With revPBE, we obtain for cotunnite HfO2 (pressure: 4.5 GPa) a calculated smallest direct gap of 3.427 eV. In experiments on HfO2 (monoclinic, P21/c) at ambient pressure, the smallest direct gap is 5.61 eV (powder, 300 K, diffuse reflectance). Calculations on ZrSiO4 in F-43m, cubic with PBE+U yield a calculated smallest direct gap of 5.262 eV. Calculations on 4H-GeC in P63mc, hexagonal with HSE06@PBE yield a calculated smallest direct gap of 4.199 eV. Calculations on ordered Hf0.75Zr0.25O2 in P-4m2, tetragonal with PBE0@PBE yield a calculated smallest direct gap of 7.098 eV. Calculations on willemite-II Si3N4 in I-43d with HSE06@PBE yield a calculated smallest direct gap of 5.678 eV. Experimentally, Si3N4 (cubic spinel, Fd-3m) has a band gap of 4.8 eV (powder, soft X-ray absorption and emission spectroscopy). Calculations on ordered WSe0.5Te1.5 in P3m1, trigonal with r2SCAN+D3(BJ) yield a calculated smallest direct gap of 0.906 eV. Calculations on vacancy-ordered double perovskite Cs2SnCl6 in Fm-3m (-2% biaxial strain in the (001) plane) with HSE06@PBE yield a calculated smallest direct gap of 3.861 eV. In experiments on unstrained Cs2SnCl6 (Fm-3m), the optical gap is 4.89 eV (powder, diffuse reflectance). With PBE0@PBE, we obtain for a sheet of tungsten telluride (WTe2) a calculated smallest direct gap of 2.100 eV. Calculations on barium hafnium lead oxide (Ba2HfPbO6) in P4/mmm, tetragonal ((001) in-plane biaxial strain of +1.5%) with HSE06@PBE yield a calculated smallest direct gap of 2.179 eV. Calculations on calcium scandium tantalum oxide (Ca2ScTaO6) in P4/mmm, tetragonal with vdW-DF-cx yield a calculated smallest direct gap of 1.812 eV. With PBEsol, we obtain for a sheet of SnBiSbTe4 a calculated smallest direct gap of 0.772 eV. With PBE0@PBE, we obtain for Cs3Rb3O2Br2 in Fmmm (+3% biaxial strain in the (001) plane) a calculated smallest direct gap of 2.238 eV. Calculations on ordered W0.5Mo0.5S1.75Se0.25 in Pm, monoclinic ((001) in-plane biaxial strain of -2.4%) with MS2 yield a calculated smallest direct gap of 1.379 eV. With LDA, we obtain for scandium indium aluminum arsenide (ScInAl2As4) in P3m1, trigonal ((0001) in-plane biaxial strain of +0.75%) a calculated smallest direct gap of 0.916 eV. With PBEsol, we obtain for C in Fd-3m, cubic a calculated smallest direct gap of 5.529 eV. When C (Fd-3m) is measured, the smallest direct gap is 7.3 eV (diamond, Γ25'v to Γ15c). Calculations on thorium zinc selenide (ThZnSe3) in Cmcm, orthorhombic (with the lattice vectors of ThMnSe3) with r2SCAN yield a calculated smallest direct gap of 1.337 eV.